DFT results

Calculations on a sheet of Re2Se3S (+0.75% biaxial strain in its plane) with DFT-PBE yield a theoretical smallest direct gap of 1.377 eV.
With DFT-PBEsol, we obtain for CoAlNi [P3m1] a density of 7.033 g/cm³, a mean distance to the nearest neighbour of 2.448 Å, a lattice constant a of 2.601 Å, a lattice constant c of 5.827 Å and a mean distance from the Al site to its 12 nearest neighbours of 2.525 Å.
Calculations on InLiO₂ [P6₃/mmc] with DFT (r2SCAN) yield a theoretical band gap of 2.4 eV. Experiment gives InLiO2 (I41/amd) an optical gap of 4.0 eV (from a Tauc plot, at an unstated temperature, by diffuse reflectance, on a powder).
Calculations on PtSnS₄ [C2/m] (+2% (100) biaxial strain) with PBE+D3(BJ) yield a volume of 21 Å³/atom.
With PBEsol+SOC, we obtain for CaB6 [Pm-3m] (on the lattice of LaB6) (remark: doubtful: differences from other cells or methods may come from unequal k-meshes, smearings or other settings; without LO-TO splitting) a highest zone-center phonon frequency of 1275 cm-1. Experimentally, CaB6 (Pm-3m) has a highest zone-centre phonon of 1279 cm⁻¹ (powder, Raman at ambient pressure).
With DFT-PBE, we obtain for InGaO3 [R-3] (-4.5% uniaxial strain along [11-20]) a volume of 11 Å³/atom. Experimentally, unstrained InGaO3 (P63/mmc) has a volume of 11.42 Å³/atom (diffraction).
Calculations on Al₂NP [P3m1] with PBE+D3(BJ) yield a density of states within about 0.4 eV of the Fermi level of 0.189 states/eV per atom.
With LAK, we obtain for ordered ZnTe₀.₂₅Se₀.₇₅ [R3m] (remark: doubtful: it includes the strain energy of another functional's geometry) a formation energy of -0.8 eV/atom.